First-principles data

In the lab, CH7N7O4 (Pc) at ambient pressure shows a volume of 9.59 Å³/atom (293 K, diffraction). Calculations on CH7N7O4 (Pc) (at 1 GPa) with HSE06+D3(BJ) yield an atomic volume of 8.8 Å^3/atom.
Calculations on Mg2Hg3Zn2Te7 (R3m) with DFT (r2SCAN) yield an atomic volume of 33.0 Å^3/atom.